Computed values

crystal; space group; system; theory; result; experiment
TiPtSe3Te; Cm; at 1.5 GPa; rev-vdW-DF2; density of states N(E) averaged over approximately E_F ± 0.2 eV 0.294 states/eV per atom; -
YIrGe2; Cmcm; at 6 GPa; HSEsol; theoretical energy band gap 0.0 eV; -
ordered Y₃Sc₀.₅Ga₀.₅N₄; No. 10; -1.5% equibiaxial strain in (001); MACE-MPA-0 (machine-learned potential); average volume per atom 14 A^3/atom; -
KAlO2; Pbca; +1.6% biaxial strain in the (001) plane; r²SCAN; average volume per atom 15 A^3/atom; unstrained KAlO2 (Pbca): volume 14.35 Å³/atom (diffraction)
Fe3Pd; P2/m; -; PET-OMat-S (machine-learned potential); formation energy from the elements 0.1 eV/atom; -
Ta4V; I4/m; -; PET-OMat-S (machine-learned potential); formation energy from the elements 0.0 eV/atom; -
ordered BeAg₂Si₀.₅Ge₀.₅Se₄; No. 38; -; DFT-LDA; theoretical energy band gap 0.0 eV; -
RbCuInF6; P-31m; -; r²SCAN; average volume per atom 18 A^3/atom; -